Computed values

GGA-PBE run on Mn2SeTe in P-6m2, +2.4% biaxial strain in the (0001) plane finished: maximum site-projected spin moment = 3.931 μ_B, strain energy E_s = 5.520 meV per atom, mean in-plane stress (negative in compression) = 2.008 GPa
r²SCAN run on SrCa3CrO6 (strontium calcium chromium oxide) in No. 15 finished: maximum site-projected spin moment = 2.000 μ_B
PBE+U run on SrScFeMnO6 in R3 finished: maximum site-projected spin moment = 4.270 μ_B
GGA-PBE run on CuGa2O4 in Fd-3m (remark: not the ground state) finished: maximum site-projected spin moment = 0.569 μ_B
GGA-PBEsol run on cubic Co3O4 (remark: not the ground state) finished: maximum site-projected spin moment = 2.099 μ_B [lab value: ordered moment 3.26 μB (spinel, powder, for Co, 4.2 K, neutron diffraction)]
GGA-PBEsol run on trirutile CoTa2O6, uniaxially strained by +1.5% along [100], zero transverse strain finished: maximum site-projected spin moment = 2.557 μ_B, strain energy E_s = 1.751 meV per atom, uniaxial stress (+ tensile, − compressive) = 3.762 GPa
GGA-PBE run on Zr2MnNi3 in P63/mmc finished: maximum site-projected spin moment = 2.440 μ_B
r²SCAN run on Cs2V2O5F2 in No. 15 finished: maximum site-projected spin moment = 0.000 μ_B
r²SCAN run on CsHgFeF6 in Imma finished: maximum site-projected spin moment = 4.260 μ_B
LDA run on CdCuAl4O8 (cadmium copper aluminum oxide) in No. 216 finished: maximum site-projected spin moment = 0.580 μ_B
GGA-PBE run on Zr4CoSi in P4/mcc finished: maximum site-projected spin moment = 0.000 μ_B
LDA run on FeGeSi in No. 46, opposite spins on successive (110) layers finished: maximum site-projected spin moment = 0.000 μ_B
r²SCAN run on Cs2CuCr3F12 (cesium copper chromium fluoride) in No. 166 finished: maximum site-projected spin moment = 2.970 μ_B
rSCAN run on H2NiO2 in P-3m1, at 0.5 GPa finished: maximum site-projected spin moment = 1.659 μ_B [lab value: H2NiO2 (beta, brucite type, P-3m1) at ambient pressure: ordered moment 2 μB (powder, for Ni, neutron diffraction)]
PBE+U run on CuCoNbO4 (copper cobalt niobium oxide) in No. 91 finished: maximum site-projected spin moment = 2.690 μ_B
PBE+U run on Li2Mn3AlO8 (lithium manganese aluminum oxide) in No. 13 finished: maximum site-projected spin moment = 3.900 μ_B
GGA-PBEsol run on Li2NbOsO6 (lithium niobium osmium oxide) in No. 148 (remark: doubtful) finished: maximum site-projected spin moment = 1.203 μ_B
GGA-PBEsol run on Sr2NiMoO6 (strontium nickel molybdenum oxide) in No. 225, -1% (001) biaxial strain finished: maximum site-projected spin moment = 1.550 μ_B, strain energy E_s = 2.336 meV per atom, mean in-plane stress (negative in compression) = -2.976 GPa [lab value: unstrained Sr2NiMoO6 (I4/m): ordered moment 1.88 μB (for Ni, 20 K, neutron powder diffraction)]
LDA run on SrMn2As2 (strontium manganese arsenide) in No. 164, opposite spins on successive (11-20) layers finished: maximum site-projected spin moment = 3.314 μ_B [lab value: SrMn2As2 (trigonal CaAl2Si2-type, P-3m1): ordered moment 3.6 μB (for Mn, neutron diffraction)]
PBE+U run on RbFeSnO4 (rubidium iron tin oxide) in No. 159 finished: maximum site-projected spin moment = 4.220 μ_B
PBE+U run on ilmenite-type ZnMnO3 finished: maximum site-projected spin moment = 3.170 μ_B
GGA-PBE run on InMnO3 (indium manganese oxide) in No. 194 (remark: doubtful) finished: maximum site-projected spin moment = 3.606 μ_B [lab value: InMnO3 (hexagonal manganite, P63cm): ordered moment 3.25 μB (for Mn, 1.5 K, neutron powder diffraction)]
GGA-PBEsol run on CrTaO4 (chromium tantalum oxide) in No. 31, opposite spins on successive (001) layers finished: maximum site-projected spin moment = 2.091 μ_B, energy relative to the FM-initialized state = -2.24 meV per Cr atom
r2SCAN+rVV10 run on Na4RuIrO6 (sodium ruthenium iridium oxide) in No. 5, at p = 6 GPa finished: maximum site-projected spin moment = 1.667 μ_B
r²SCAN run on NaMgVO4 (sodium magnesium vanadium oxide) in No. 63 finished: maximum site-projected spin moment = 0.000 μ_B
HSEsol run on MoVP2I2 in P-6m2 finished: maximum site-projected spin moment = 1.735 μ_B
GGA-PBEsol run on NiCrO4 (nickel chromium oxide) in No. 63, under uniaxial strain of -0.5% in the [100] direction finished: maximum site-projected spin moment = 1.388 μ_B, strain energy E_s = 0.161 meV per atom, uniaxial stress (+ tensile, − compressive) = -0.898 GPa
GGA-PBE run on Fe2Co4InSi (iron cobalt indium silicide) in No. 166 finished: maximum site-projected spin moment = 2.838 μ_B
GGA-PBE run on ZrTa2Co3B5 (zirconium tantalum cobalt boride) in No. 194 finished: maximum site-projected spin moment = 0.000 μ_B
AM05 run on Pb2TiNbO6 in P4/mmm (remark: doubtful) finished: maximum site-projected spin moment = 0.003 μ_B
PBE+U run on Eu2Zn5Si3 (europium zinc silicide) in No. 99 finished: maximum site-projected spin moment = 6.720 μ_B
GGA-PBE run on WVS2Te2, sheet, +3% biaxial strain in its plane finished: maximum site-projected spin moment = 0.000 μ_B, strain energy E_s = 19.53 meV per atom, average in-plane stress σ_2D (+ tensile, − compressive) = 3.143 N/m